Computed values

DSH gives C12H4F4Cl2Se2 (P-1) ([010] axis strained uniaxially by -1.5%) a computed lowest direct band-gap energy E_dir of 3.963 eV. Experimentally, unstrained Ga4Mn (Im-3m) has a band gap of 0 eV (a metal, no gap). HSE06 hybrid DFT gives Ga4Mn (Im-3m) ([110]–[001] shear strain: +1.5%) (remark: not the ground state) a computed band gap of 0.00 eV. PET-MAD-S 1.6 (machine-learned potential) gives Ba4SSb2 (I4/mmm) (remark: without LO-TO splitting) a maximum zone-center phonon frequency (no LO-TO splitting) of 286 cm^-1. OFR2 gives CrTe2 (chromium ditelluride) (Pnnm) (under biaxial strain of +1% in the (001) plane) (remark: not the ground state) a density of states N(E) averaged over approximately EF ± 0.2 eV of 0.521 states/eV per atom and a maximum local spin moment of 2.587 μB.